DFT results

## Ta4AlC3 in P63/mmc
r2SCAN meta-GGA results
V/N: 12.7 Å³/atom
lab value: volume 12.64 Å³/atom (293 K, diffraction)

## C$_{18}$H$_{36}$La$_{2}$O$_{18}$S$_{6}$ in P$\bar{1}$, (1 $\bar{1}$ 1) slab, HO (out of CH$_{3}$O$_{2}$S) termination above 2 H, C, CH, O, HOS, CO, CH$_{2}$OS (out of CH$_{3}$O$_{2}$S) and H, from the bulk band edges
HSE06 hybrid DFT results
E$_{vac}$ − E$_{CBM}$: 1.23 eV